Simulation summary

## tetragonal BaYFe2O5 (barium yttrium iron oxide) (#123)
HSE06 results
remark: not the ground state
mean atomic volume: 12.8 Å³ per atom
measured: volume 12.94 Å³/atom (diffraction)

## GeSn2S3Se3 (R3)
rev-vdW-DF2 results
calculated smallest valence-to-conduction band gap at the same k-point: 0.712 eV

## rhombohedral ordered GaSe0.5S0.5 (#160), -1% (0001) biaxial strain
r2SCAN+D3(BJ) results
perpendicular strain ε_⊥ along the (0001) normal: 0.734 %

## tetragonal intermetallic FeIrPt6 (#139), +1% (001) biaxial strain
r²SCAN results
mean atomic volume: 15.0 Å³ per atom

## CrPd8 (I4/mmm), no spin
HSE06 results
calculated VBM–CBM gap: 0.00 eV

## rhombohedral CaLa2CoO6 (calcium lanthanum cobalt oxide) (#148)
PBEsol results
min. optical phonon freq. at Γ (imag. as negative): 99.74 cm⁻¹

## orthorhombic intermetallic MnFePtNi (#47), -0.75% (001) biaxial strain
PBEsol results
DOS near E_F (about ±0.4 eV): 0.914 states/eV per atom
largest local spin magnetic moment μ_spin: 3.066 μ_B
strain-induced change in total energy: 1.166 meV per atom
mean in-plane stress σ_∥ (positive = tensile): -2.082 GPa

## hexagonal FeMg6Ge2 (iron magnesium germanide) (#189), -4.5% (11-20) biaxial strain
r²SCAN results
remark: doubtful: the cells may be in different spin or electronic states, so their differences needn't come from the stated change
strain-induced change in total energy: 32.54 meV per atom